Formula, Space group, Case, Functional, Remark, Result, experimental value
LiBeAs, P4/nmm, "(100) surface, 9.4 Å film", AM05, -, electron affinity 3.10 eV, -
Ir2Zn11, I-43m, -, LAK, doubtful, density of states within about 0.4 eV of the Fermi level 0.298 states/eV per atom, -
VPdNi (110), Imm2, 10.8 Å film, DFT-PBE, -, surface energy 1.92 J/m2, -
SnSe2, -, "neutral Sn vacancy (V(Sn)) in a sheet, 36-atom cell", DFT-HSE06, -, theoretical widest gap near the Fermi level 1.078 eV; theoretical gap between filled and empty levels 1.078 eV, -
MoCSi, I4mm, "substitutional Al on the C site (Al(C)), 1 in 9", MACE-MPA-0 (machine-learned potential), -, substitution energy -1.25 eV, -
CdHgTe2, P3m1, "(11-20) surface, 6.9 Å film", LAK, -, ionization energy 5.43 eV, -
monoclinic ZrO2 (010), -, 5.2 Å film, DFT-PBE, -, electron affinity 1.70 eV, ZrO2 (phase not stated): electron affinity = 2.5 eV
Ga2SeS, P-3m1, -, DFT (LDA), -, volume 22.2 Å³/atom, -
HfSnO4, C2/m, -, DFT-r2SCAN, -, volume 13.9 Å³/atom, -
Ca4In2N, I41/amd, "neutral In vacancy (V(In)), 28-atom cell, from the pure elements", DFT (LDA), doubtful: it includes the strain energy of another functional's geometry, defect formation energy 2.37 eV, -
beta-GaSe, P63/mmc, "sheet, 2 layers", PBE+rVV10L, -, ionization energy 5.51 eV, GaSe (P-6m2): ionisation energy = 5.4 eV (ultraviolet photoemission in ultrahigh vacuum)
ScIn2Al3S3Te6, -, isolated sheet, DFT-PBEsol, doubtful, work function 5.44 eV, -